formula  space group  system  method  result  experimental value
TiSi3Ru4  Im-3m  -  PET-OMAD-S (machine-learned potential)  G_Hill 127.1 GPa; VRH-averaged elastic modulus E 325.9 GPa; highest zone-center phonon frequency of the computed cell 320.2 cm-1; alloy formation enthalpy from the Pm-3m parent compounds TiRu and SiRu -101.8 meV per atom; Poisson's ratio (Hill) 0.282; polycrystalline longitudinal sound velocity 6.893 km/s  -
PbGe  F-43m  -  PET-OMAD-S (machine-learned potential)  G_Hill 10.57 GPa; VRH-averaged elastic modulus E 29.09 GPa; second-order elastic constant C11 45.69 GPa; second-order elastic constant C12 35.67 GPa; second-order elastic constant C44 17.34 GPa; Poisson's ratio (Hill) 0.376  -
Au  Fm-3m  at 12 GPa  PET-OMAD-S (machine-learned potential)  G_Hill 29.75 GPa; VRH-averaged elastic modulus E 85.48 GPa; second-order elastic constant C11 246.6 GPa; second-order elastic constant C12 213.5 GPa; second-order elastic constant C44 44.05 GPa; Poisson's ratio (Hill) 0.437  Au (Fm-3m) at ambient pressure: Young's modulus 77 GPa (293 K), Poisson's ratio 0.42; Au (cubic, Fm-3m) at ambient pressure: C44 42 GPa (single crystal, 296.5 K); Au (fcc, Fm-3m) at ambient pressure: shear modulus 28 GPa (293 K), C11 186 GPa (single crystal, 298 K), C12 157 GPa (single crystal, 298 K)
GeSiC2  P-6m2  +1.5% shear strain between [11-20] and [0001]  PBE+D3(BJ)  G_Hill 53.93 GPa; VRH-averaged elastic modulus E 134.1 GPa; energy relative to the unstrained structure 0.090 meV per atom; τ_shear 0.133 GPa; Poisson's ratio (Hill) 0.244  -
wurtzite AlN  -  -  PET-OMAD-S (machine-learned potential)  G_Hill 117.0 GPa; VRH-averaged elastic modulus E 292.1 GPa; second-order elastic constant C11 370.1 GPa; second-order elastic constant C12 130.8 GPa; second-order elastic constant C13 93.81 GPa; second-order elastic constant C33 362.1 GPa  shear modulus 126 GPa (ceramic, hot-pressed), Young's modulus 350 GPa (hexagonal, ceramic, approximate), C11 410.5 GPa (single crystal, ultrasonic pulse-echo), C12 140 GPa (hexagonal, single crystal, extracted by fitting measured SAW data, surface acoustic wave velocities), C13 99 GPa (wurtzite, 298 K), C33 402 GPa (wurtzite, Brillouin scattering)
Li  Fm-3m  -  PET-OMAD-S (machine-learned potential)  G_Hill 6.43 GPa; VRH-averaged elastic modulus E 16.62 GPa; second-order elastic constant C11 17.19 GPa; second-order elastic constant C12 11.55 GPa; second-order elastic constant C44 11.04 GPa; Poisson's ratio (Hill) 0.294  Li (Im-3m): shear modulus 4 GPa (298 K, Hill average of elastic constants measured by nanoindentation), Poisson's ratio 0.362; Li (bcc, Im-3m): Young's modulus 11.7 GPa
TiWRuCu  P4mm  -  MACE-MPA-0 (machine-learned potential)  G_Hill 69.06 GPa; VRH-averaged elastic modulus E 186.2 GPa; second-order elastic constant C11 279.6 GPa; second-order elastic constant C12 212.9 GPa; second-order elastic constant C13 157.4 GPa; second-order elastic constant C33 246.0 GPa  -
O3-NaRhO2  R-3m  -  DFT-PBEsol  G_Hill 70.10 GPa; VRH-averaged elastic modulus E 178.1 GPa; second-order elastic constant C11 282.0 GPa; second-order elastic constant C12 92.12 GPa; second-order elastic constant C13 74.89 GPa  -
ordered Li2Se0.75S0.25  Pm-3m  -  DFT-PBE  G_Hill 27.61 GPa; VRH-averaged elastic modulus E 65.75 GPa; highest zone-center phonon frequency of the computed cell 468.9 cm-1; alloy formation enthalpy from the Fm-3m parent compounds Li2S and Li2Se 4.845 meV per atom; Poisson's ratio (Hill) 0.191; polycrystalline longitudinal sound velocity 5.300 km/s  -
Ba2SeS  P4/mmm  -  DFT (LDA)  G_Hill 25.67 GPa; VRH-averaged elastic modulus E 65.20 GPa; highest zone-center phonon frequency of the computed cell 153.0 cm-1; alloy formation enthalpy from the Fm-3m parent compounds BaS and BaSe 12.68 meV per atom; Poisson's ratio (Hill) 0.270; polycrystalline longitudinal sound velocity 4.071 km/s  -
Cd3Pb  Pm-3m  -  DFT-PBEsol  G_Hill 9.76 GPa; VRH-averaged elastic modulus E 27.58 GPa; highest zone-center phonon frequency of the computed cell 106.8 cm-1; Poisson's ratio (Hill) 0.413; polycrystalline longitudinal sound velocity 2.630 km/s; aggregate shear-wave velocity VS 1.013 km/s  -
CaCl2  Fm-3m  -  DFT-PBEsol  G_Hill 15.10 GPa; VRH-averaged elastic modulus E 40.68 GPa; second-order elastic constant C11 95.81 GPa; second-order elastic constant C12 18.44 GPa; second-order elastic constant C44 7.06 GPa  -
zincblende CdSe  -  -  PET-OMAD-S (machine-learned potential)  G_Hill 14.72 GPa; VRH-averaged elastic modulus E 40.31 GPa; total energy per atom referenced to the wurtzite (B4) structure -0.38 meV per atom; Poisson's ratio (Hill) 0.369; polycrystalline longitudinal sound velocity 3.543 km/s; aggregate shear-wave velocity VS 1.615 km/s  CdSe (F-43m): Young's modulus 53 GPa (film, on GaSb (211)B substrate, nanoindentation); CdSe (P63mc): shear modulus 15.3 GPa, Poisson's ratio 0.38 (polycrystal, 295 K, from pulse-echo speeds of sound), longitudinal speed of sound 3.63 km/s; CdSe (hexagonal, class 6mm, P63mc): transverse speed of sound 1540 m/s (piezoelectrically stiffened shear mode v4D)
B8P7N  P3m1  -  PET-OMAD-S (machine-learned potential)  G_Hill 152.2 GPa; VRH-averaged elastic modulus E 355.1 GPa; highest zone-center phonon frequency of the computed cell 848.5 cm-1; alloy formation enthalpy from the P63mc parent compounds BN and BP 154.6 meV per atom; Poisson's ratio (Hill) 0.166; Vickers hardness HV from an empirical formula 22.99 GPa  -
Ca3MgS4  Pm-3m  -  DFT-PBEsol  G_Hill 43.31 GPa; VRH-averaged elastic modulus E 106.2 GPa; highest zone-center phonon frequency of the computed cell 285.0 cm-1; alloy formation enthalpy from the Fm-3m parent compounds CaS and MgS 48.30 meV per atom; Poisson's ratio (Hill) 0.226; polycrystalline longitudinal sound velocity 6.783 km/s  -
LuNi2B2C  I4/mmm  -  PET-OMAD-S (machine-learned potential)  G_Hill 74.63 GPa; VRH-averaged elastic modulus E 198.2 GPa; second-order elastic constant C11 272.7 GPa; second-order elastic constant C12 160.4 GPa; second-order elastic constant C13 135.6 GPa; second-order elastic constant C33 322.9 GPa  C11 293.9 GPa (77 K, ultrasonic phase method), C12 163.4 GPa (77 K, ultrasonic phase method), C33 306.8 GPa (77 K, ultrasonic phase method)